Task: estimate the LMBJ result for In3AsSb2 (space group Imm2).
Answer: calculated E$_{gap}$ 0.19 eV

Task: estimate the HSE06 result for tetragonal Sc$_2$Zr$_2$CoNiZn$_2$ (space group I4mm) (remark: without LO-TO splitting).
Answer: ω$_{max}$(Γ) 256 cm⁻¹

Q: What does PBEsol give for Ba2Cu3S5 (space group Cmmm) (+2% biaxial strain in the (001) plane)?
A: The longest S bond length in the first coordination shell is 2.457 Å and the ε$_⊥$ (normal to the (001) plane) is -1.246 %.

Q: What does r2SCAN give for rhombohedral CeNiO$_3$ (space group R$\bar{3}$c) (remark: not the ground state; doubtful)?
A: The cell volume per atom is 11.0 Å³ per atom.

Task: estimate the PBEsol result for Mg2CdHgSe4 (space group Pm).
Answer: calculated E$_{gap}$ 0.86 eV

Q: What does PBEsol give for orthorhombic SnSi$_7$ (space group Pmm2) (remark: without LO-TO splitting)?
A: The ω$_{max}$(Γ) is 495 cm⁻¹.

Q: What does r2SCAN give for monoclinic BaGeP$_2$S$_8$ (space group C2/m)?
A: The cell volume per atom is 23.8 Å³ per atom.

Task: estimate the HSE06 result for orthorhombic InGa$_2$AlSb$_4$ (space group Amm2).
Answer: calculated E$_{gap}$ 0.72 eV

Q: What does r2SCAN give for orthorhombic MgLuAlO$_4$ (space group Imma) (-1% axial strain in the [010] direction)?
A: The static k value is 11.8.

Task: estimate the PBEsol result for trigonal SnGeSi$_4$ (space group P3m1).
Answer: minimum optical phonon frequency ω$_{min}$ at the Γ point (imaginary modes negative) 57.44 cm⁻¹, average lattice thermal conductivity at 300 K 39.78 W/m-K, κ$_{ph}$(300 K) perpendicular to the c axis 45.19 W/m-K, lattice thermal conductivity in the c direction at 300 K 28.95 W/m-K and Tr(κ$_L$)/3 at 300 K with zero isotopic mass variance 45.91 W/m-K

Measurements on unstrained AgInO2 (R-3m) find a = 3.277, c = 18.878 Å (diffraction).
Task: estimate the PBEsol result for delafossite AgInO$_2$ (space group R$\bar{3}$m) (+1% axial strain in the [11$\bar{2}$0] direction).
Answer: lattice parameter c 18.80 Å, ρ 7.219 g/cm3, average nearest-neighbor distance 2.092 Å, shortest In–X distance (X in the first shell) 2.169 Å, longest In bond length in the first coordination shell 2.180 Å and mean transverse normal strain -0.259 %

Q: What does PET-OMat-S (machine-learned potential) give for hexagonal KBeSb (space group P6$_3$/mmc)?
A: The elastic modulus C$_{44}$ is 12.89 GPa, the ν$_{VRH}$ is 0.211, the aggregate compressional wave velocity V$_P$ is 4.335 km/s, the transverse sound velocity v$_t$ of the polycrystalline aggregate is 2.624 km/s and the θ$_D$^el is 284.0 K.

Q: What does LDA give for orthorhombic Cr$_2$AlB$_2$ (space group Cmmm)?
A: The density of electronic states g(E) within roughly 0.4 eV on either side of the Fermi level is 0.560 states/eV per atom.

Task: estimate the HSE06 result for tetragonal HgPbSe$_2$ (space group P$\bar{4}$m2) (+3% biaxial strain parallel to (110)).
Answer: lattice parameter along the a axis 4.522 Å, lattice parameter c 6.822 Å, ρ 6.758 g/cm3, average nearest-neighbor distance 2.773 Å, shortest Se–X distance (X in the first shell) 2.710 Å and longest Se bond length in the first coordination shell 2.965 Å

Task: estimate the r2SCAN result for tetragonal RuPt (space group P4/mmm) (+2.25% shear, axes [100] and [001]).
Answer: average nearest-neighbor distance 2.712 Å, shortest Pt–X distance (X in the first shell) 2.712 Å and longest Pt bond length in the first coordination shell 2.756 Å

Task: estimate the r2SCAN+SOC result for NbTa3 (space group P42/mmc).
Answer: density of electronic states g(E) within roughly 0.2 eV on either side of the Fermi level 0.924 states/eV per atom

Q: What does rVV10 give for monoclinic Au$_2$Al$_2$SeS$_3$ (space group Pm)?
A: The bulk elastic modulus is 28 GPa.

Task: estimate the HSE06 result for orthorhombic Cu$_3$TaS$_2$Te$_2$ (space group Cmm2) (external pressure of 2 GPa).
Answer: calculated minimum vertical band gap 2.352 eV

Task: estimate the PBEsol result for monoclinic Cu$_2$NiSiS$_3$Te (space group Cm).
Answer: E$_{form}$ -0.33 eV atom⁻¹

Task: estimate the r2SCAN result for orthorhombic Rh$_3$AsP (space group I2$_1$2$_1$2$_1$) (+1.6% biaxial strain parallel to (100)).
Answer: longest P bond length in the first coordination shell 2.537 Å and ε$_⊥$ (normal to the (100) plane) -1.678 %

Task: estimate the r2SCAN result for hexagonal AlNiP (space group P$\bar{6}$m2) (fixed MgNiP cell).
Answer: calculated E$_{gap}$ 0.00 eV

Task: estimate the r2SCAN result for half-Heusler TiCoAs (remark: without LO-TO splitting).
Answer: ω$_{max}$(Γ) 291 cm⁻¹

Q: What does r2SCAN+rVV10 give for rhombohedral Mo2SSeTe2 (space group R3m, No. 160) ((0001) in-plane biaxial strain of +2.4%) (remark: doubtful: two programs disagree under rVV10)?
A: The strain energy per atom is 14.87 meV/atom.

Q: What does rVV10 give for cubic CrAu$_3$ (space group Pm$\bar{3}$m) (remark: without LO-TO splitting)?
A: The ω$_{max}$(Γ) is 166 cm⁻¹.